First-principles data

We ran r2SCAN on Th13Co8Au6Pb13 in R3 (remark: the magnetic order is undecided) and found that its maximum local magnetic moment is 1.93 Bohr magnetons, its magnetisation μ_0M is 0.00 T and its magnetic energy difference ΔE = E_other − E_FM (lowest-energy other order) is -1 meV per magnetic atom. When half-Heusler HfRhSb is calculated with PBE, the calculated E_g (direct) is 1.44 eV. We ran HSE06 on LiAsO3 in C2/c and found that its ΔH_f is -1.61 eV/atom. We ran r2SCAN+D4 on C4H2P2OCl4 in P-42_1m and found that its atomic volume is 19.4 Å³/atom. Experiment gives it a volume of 19.62 Å³/atom (193 K, diffraction).